Benchmark for Mo4P3 (Pnma)

Band gap: calculated: DFT-r2SCAN 0.00 eV | experiment: 0 eV (a metal, no gap)
Volume: calculated: DFT-r2SCAN 14.36 Å³/atom | experiment: 14.33 Å³/atom (diffraction)